First-principles data

Compound; Symmetry; Method; Volume [Å³ per atom]; expt.
NbW2V3C3; R3, #146; DFT (r2SCAN); 11.9; -
B27 titanium monosilicide; -; DFT (PBEsol); 14.5; -
CdZnO2; P3m1; DFT (PBEsol); 13.8; -
HfZr3C3N; Amm2, #38; PET-MAD-S 1.6 (machine-learned potential); 12.7; -
RuRh2Co2; I4/mmm, #139; DFT (PBEsol); 12.4; -
K2ZnS2O6; R-3m, #166; DFT (PBEsol); 13.5; -
anti-CdI2-type Ti2O; P-3m1; SevenNet-0 (machine-learned potential); 12.3; -
PtAuMg6; P-6m2; WC; 18.2; -
LaH3O3; P6_3/m, #176; MACE-MPA-0 (machine-learned potential); 10.4; -
Cd3HgSTe2Se; Cm, #8; Stillinger-Weber (force field); 29.9; -
Ca6Ag6SbAsP4; P-6, #174; r2SCAN+D3(BJ); 20.5; -
NbW2S6; Cm, #8; rVV10; 18.9; -
MoSiC2; P3m1, #156; DFT (r2SCAN); 11.6; -
LaYSe2; P4/mmm, #123; DFT (r2SCAN); 26.3; -
Zr4PtPd3Ge4; Pm, #6; PET-OMat-S (machine-learned potential); 17.4; -
zincblende boron nitride; -; PET-MAD-S 1.6 (machine-learned potential); 5.9; volume 5.91 Å³/atom (diffraction)
NaLiTaNbO6; R3, #146; DFT (LDA); 10.9; -
indium bismuthide (InBi); F-43m, #216; MACE-MPA-0 (machine-learned potential); 39.2; InBi (P4/nmm): volume 29.88 Å³/atom (diffraction)
InGaAl2O6; R3, #146; MACE-MPA-0 (machine-learned potential); 10.0; -
Al5Ga3Te2Se3S3; P3m1, #156; PBE+D3(BJ); 24.7; -
niobium phosphide (NbP); I4_1md, #109; DFT (PBE); 16.0; -
C; R-3; DFT (PBEsol); 5.5; C (Fd-3m): volume 5.67 Å³/atom (diffraction)
W2MoS8O; Cmmm, #65; PET-OMAD-S (machine-learned potential); 25.9; -
In3Ga2Al3PN7; Cm, #8; vdW-DF; 14.5; -